[r2SCAN meta-GGA] Co3PdTe8 [C2/m], -1.6% uniaxial strain along [010]: density of states within about 0.4 eV of the Fermi energy = 0.450 states/eV per atom, strain energy = 1.544 meV atom⁻¹, uniaxial tensile stress (negative in compression) = -1.239 GPa
[PET-OMAD-S+D3(BJ) (machine-learned potential)] Sc6YInAl4N12 [Cm]: wavenumber of the lowest-lying optical phonon at the Brillouin zone centre (negative if imaginary) = 61.49 1/cm
[TM] Mn₄Si₇ [P4̄c2, No. 116], ε = +1.6% along [001], all other strain components zero (remark: doubtful): electron band mass = 1.87 m_e
[DFT-LDA] Ba₂ZnSn [Imm2, No. 44] (remark: doubtful: it includes the strain energy of another functional's geometry): heat of formation = -0.43 eV atom⁻¹
[DFT (PBEsol)] SrPbW₂Se₈ [I4̄, No. 82]: hole effective mass (harmonic mean over directions) = 0.908 m_e
[r2SCAN meta-GGA] TiNbNi2Zn2 [P-3m1], -0.75% biaxial strain in the (0001) plane: V/N = 13.3 A^3/atom
[r2SCAN meta-GGA] D022 VPt3 [I4/mmm]: net spin moment = 0.26 μ_B/atom [experiment: saturation moment per atom = 0.025 μB (4.2 K, high-field magnetization to 150 kOe)]
[r²SCAN+rVV10] Ga₄BN₄As [R3m, No. 160], 4 GPa: lattice constant a = 2.985 Å, cell length c = 46.56 Å, mass density = 5.831 g/cm^3, average nearest-neighbor distance ⟨dNN⟩ = 1.857 Å, distance from boron to the closest atom in its first coordination shell = 1.495 Å, longest B bond length in the first coordination shell = 1.495 Å
[mTASK] Mg2SiO4 [C2/m]: photon energy at which the absorption coefficient reaches 10 μm⁻¹ = 8.456 eV, reflectivity at 589 nm = 5.195 %, n(589 nm) = 1.591, imaginary part of the refractive index at 589 nm = 0.000, n(193 nm) = 1.706, imaginary part of the refractive index at 193 nm = 0.000 [experiment: Mg2SiO4 (olivine): refractive index = 1.651 (at 589 nm, mean index)]
[HSE12s] Nb₂VW [P4/mmm, No. 123]: V/N = 16.1 A^3/atom
[r2SCAN meta-GGA] Sn₅C₂Ge₃ [R3m, No. 160]: density of states within about 0.2 eV of the Fermi energy = 0.139 states/eV per atom
[r2SCAN meta-GGA] Mn₄NiC₂As [P6̄m2, No. 187], -0.8% (112̄0) biaxial strain: net spin moment = 1.36 μ_B/atom
[PBEsol+D3(BJ)] Bi2Se3 [P31c], +2% biaxial strain in the (10-10) plane, other dimensions held: computed energy band gap = 0.87 eV [experiment: unstrained Bi2Se3 (tetradymite, R-3m): band gap = 0.27 eV (298 K)]
[r2SCAN meta-GGA] Pb₂MgSn₂Te₅ [R3̄m, No. 166]: electron band mass = 0.15 m_e
[BLYP] NiPt [Amm2, No. 38], +1% uniaxial strain parallel to [001]: density of states within about 0.2 eV of the Fermi energy = 1.661 states/eV per atom, spin polarisation near the Fermi level = -72.52 %, largest atomic spin magnetic moment = 0.813 μ_B [experiment: unstrained Ni0.5Pt0.5 (alloy, Fm-3m): ordered moment = 0.28 μB (for Ni, magnetic diffuse neutron scattering)]
[HSE06 hybrid DFT] LiS [P6₃/mmc, No. 194], ε_biax = +4.5% in the (0001) plane, all other strains zero: computed smallest direct gap = 2.568 eV, hole effective mass (harmonic mean over directions) = 0.882 m_e, strain energy = 19.14 meV atom⁻¹, average in-plane stress (tensile positive) = 3.881 GPa